DFT results

Sr₃SiO (Pnma), +1.5% shear strain between [100] and [010]; mBEEF; theoretical direct band gap 0.817 eV [observed: unstrained Sr3SiO (Pnma): band gap = 0.84 eV (powder, diffuse reflectance)]
Ru₂RhCo₄Ni (P4/mmm); MACE-MPA-0 (machine-learned potential); ΔEf 0.15 eV atom⁻¹
CdHg₄S₂Se₃ (Imm2); HSE06 hybrid DFT; theoretical direct band gap 0.280 eV
CsMgAlP₂ (C2/m); r2SCAN meta-GGA; electron effective mass 0.46 m_e
TaMnAu₆ (C2/m); BEEF-vdW; V/N 18.0 Å³ per atom
Ni2In-type SrF₂ (P6₃/mmc), at 3 GPa; r2SCAN meta-GGA; threshold energy for strong absorption (10 per micrometer) 8.408 eV; power reflection coefficient at 589 nm 4.911 %; n at 589 nm 1.569; imaginary refractive index (589 nm) 0.000; n at 193 nm 1.696; imaginary refractive index (193 nm) 0.000 [observed: SrF2 (Fm-3m) at ambient pressure: refractive index = 1.442 (at 589 nm, 298 K)]
MnCo5 (Cmmm); mBEEF (remark: doubtful: it includes the strain energy of another functional's geometry); ΔEf -0.04 eV atom⁻¹
BaCuZn2 (R-3m); r2SCAN meta-GGA; ρ 5.862 g/cm3; average nearest-neighbor distance ⟨dNN⟩ 2.720 Å; unit-cell edge length a 4.317 Å; unit-cell edge length c 17.46 Å; shortest Cu–X distance (X any atom) 2.524 Å
RuPd₄NiSi₃ (Amm2); N12; D(E) averaged from about 0.2 eV below to about 0.2 eV above EF 0.485 states/eV per atom
RbNdS2 (R-3m); DFT (PBEsol); magnetization M 0.75 μ_B/atom
ICl₃ (P1̄), at 1.5 GPa; mTASK; mh* (harmonic average over directions) 2.007 m_e
MgZnBiSbN₄ (Pc), -1% biaxial strain in the (001) plane; r2SCAN meta-GGA; median optical transition energy 4.822 eV; strain energy 0.542 meV/atom; mean in-plane stress σ∥ (positive = tensile) -0.518 GPa
Ir₂Bi₅O₁₂ (C2/m); r2SCAN meta-GGA; ΔEf -1.15 eV atom⁻¹
Pb₂HfTiO₆ (Fm3̄m); r2SCAN meta-GGA; ΔEf -2.62 eV atom⁻¹
Sc4FePd (P4/mmm), on the lattice of Sc4FeCo; DFT (PBEsol); average nearest-neighbor distance ⟨dNN⟩ 2.693 Å; average Pd-site bond length (8 nearest neighbors) 2.762 Å
Nb₂VPt (P4₂/mmc), spins ferromagnetic; DFT-LDA; D(E) averaged from about 0.4 eV below to about 0.4 eV above EF 1.179 states/eV per atom; largest local spin magnetic moment μ_spin 0.000 Bohr magnetons
C12H10Br2ZnN2O4 (P-1), on the lattice of C12H10Cl2ZnN2O4; DD-RSH-CAM; theoretical direct band gap 5.204 eV
Ba₂SrHf₃O₉ (P4/mmm), at 4.5 GPa; r2SCAN meta-GGA; theoretical direct band gap 4.496 eV
NbMoRu₂Co₂ (Cm), -1% biaxial strain in the (001) plane; DFT (PBEsol); D(E) averaged from about 0.4 eV below to about 0.4 eV above EF 1.044 states/eV per atom; strain energy 4.243 meV/atom; mean in-plane stress σ∥ (positive = tensile) -5.023 GPa
C₄H₇BrAtNS₂ (Cc); r2SCAN meta-GGA; electron effective mass 3.88 m_e
Zn₂SnGeW₂O₁₂ (P3̄); GW (G0W0@r2SCAN); theoretical direct band gap 3.987 eV
Re₅Fe₃ (Cmmm); DFT (PBEsol); frequency of the lowest Γ-point optical mode (negative values denote imaginary frequencies) 86.64 1/cm
PtPdZnGa (P4mm), on the lattice of PtPdAgGa; r2SCAN meta-GGA; elastic Debye temperature θD 235.3 K
Mg₃LaHf₂ (P4/mmm); SevenNet-l3i5 (machine-learned potential); frequency of the lowest Γ-point optical mode (negative values denote imaginary frequencies) 41.95 1/cm